First-principles data

Crystal  Symmetry  Theory  Volume [A^3/atom]  observed
Sn$_2$Mn$_4$Ba  P4$_2$/mnm, no. 136  r2SCAN  23.1  -
CrMnSb2  Pmma  PBE  20.2  -
europous oxide (EuO)  P6$_3$/mmc, no. 194  r²SCAN+rVV10  16.1  EuO (Fm-3m): volume 17.01 Å³/atom (diffraction)
scheelite LuNbO4  I41/a  r2SCAN  11.9  -